First-principles data

| crystal | symmetry | case | functional | remark | result | expt. |
|---|---|---|---|---|---|---|
| CoFeBa4O6 | C2/m | - | HSE06 | - | longitudinal wave velocity of the polycrystalline aggregate 4.846 km s⁻¹; transverse acoustic velocity vT in polycrystalline form 2.582 km s⁻¹; Debye characteristic temperature from elastic data 333.8 K | - |
| dialuminum tritelluride | R-3m | - | rVV10 | without LO-TO splitting | highest optical phonon frequency at Γ 292 cm^-1 | - |
| VNbB2 | Pmc2_1 | - | HSE06 | - | computed energy band gap 0.00 eV | - |
| Cd3MgSeTe3 | P3m1 | [11-20] axis strained uniaxially by +1.5% | PET-MAD-S 1.6 (machine-learned potential) | - | volume per atom 33.4 A^3/atom | - |
| strontium zincate | R-3m | at p = 12 GPa | DD-RSH-CAM | - | computed energy band gap 5.73 eV | SrZnO2 (Pnma): band gap = 3.95 eV (nanostructure, optical absorption edge) |
| TlS3Cl | R3m | - | PBEsol | doubtful | electron band mass 3.76 m0 | - |
| Al2MgZn2 | I4/mmm | - | HISS | - | volume per atom 17.9 A^3/atom | - |
| In3Ga2B2Bi7 | R3m | - | PET-OMAD-S (machine-learned potential) | without LO-TO splitting | highest optical phonon frequency at Γ 449 cm^-1 | - |